Computed values

FeMnNi6 (P4/mmm), shear strain of +2.4% between the [110] and [001] directions by GGA-PBEsol => net magnetic moment μ 1.20 Bohr magnetons per atom
AgAl6Co6Ni2 (Fmmm) by GGA-PBEsol => net magnetic moment μ 0.46 Bohr magnetons per atom
GeMn3 (I4/mmm) by r²SCAN => net magnetic moment μ 0.30 Bohr magnetons per atom; vs experiment: saturation moment per atom 0.23 μB (D0_22, 298 K, composition Mn3.4Ge)
PuGa2 (P6/mmm), +0.75% biaxial strain in the (11-20) plane by PBEsol+SOC => net magnetic moment μ 1.65 Bohr magnetons per atom
Cu2FeMnTe4 (P-42m) by HSE => net magnetic moment μ 0.10 Bohr magnetons per atom
MnNa2O6Te (R3), spins antiparallel between neighbouring (0001) planes by HSE => net magnetic moment μ 0.00 Bohr magnetons per atom
Fe3Ir3Pd (Cmcm) by r²SCAN => net magnetic moment μ 0.00 Bohr magnetons per atom
C4H12Br4FeP (F-43m), biaxial ε_∥ = +2%, (001) plane by HSE06+D3 => net magnetic moment μ 0.23 Bohr magnetons per atom
PtSe3TeV (Pm) by rev-vdW-DF2 => net magnetic moment μ 0.15 Bohr magnetons per atom
AuCr2Ni (P4/mmm), ε = +2.4% along [110], all other strain components zero by r²SCAN => net magnetic moment μ 0.00 Bohr magnetons per atom
Ho2CN2O2 (P-3m1), at 20 GPa by TASK => net magnetic moment μ 1.14 Bohr magnetons per atom
Mn3Si (Pm-3n), at 2 GPa by LDA => net magnetic moment μ 0.31 Bohr magnetons per atom
paramontroseite O2V (Pnma), ε_[001] = +2%, uniaxial by HSE => net magnetic moment μ 0.33 Bohr magnetons per atom
Co5Mn4 (I4/mmm), ε_[100] = +3.6%, uniaxial by HSE => net magnetic moment μ 2.64 Bohr magnetons per atom
H2Mn2O3 (P-3m1), keeping the H2Zn2O3 lattice by LDA => net magnetic moment μ 1.32 Bohr magnetons per atom
AlB2Fe2 (Cmmm), ε = +3.6% along [100], all other strain components zero by SCAN => net magnetic moment μ 0.60 Bohr magnetons per atom; vs experiment: unstrained AlB2Fe2 (orthorhombic AlB2Fe2 type, Cmmm): saturation moment per atom 0.5 μB (powder, SQUID magnetometry)
orthorhombic LuNiO3 by r²SCAN => net magnetic moment μ 0.20 Bohr magnetons per atom
F6NiSb (R-3), under 3 GPa by r²SCAN => net magnetic moment μ 0.14 Bohr magnetons per atom
Fe7Pt2Ni5 (P4/mmm) by AM05 => net magnetic moment μ 1.62 Bohr magnetons per atom
W5Co (Cmmm), -1.5% uniaxial strain along [100] by GGA-PBEsol => net magnetic moment μ 0.25 Bohr magnetons per atom
FeGa (Pm-3m) by WC => net magnetic moment μ 0.32 Bohr magnetons per atom
La2Ni2O5 (C2/c), under 2 GPa by r²SCAN => net magnetic moment μ 0.22 Bohr magnetons per atom
FeCoPt (P63/mmc), at 3 GPa by GGA-PBEsol => net magnetic moment μ 1.61 Bohr magnetons per atom
InGa2TiP4 (P-42m) by HLE17 => net magnetic moment μ 0.12 Bohr magnetons per atom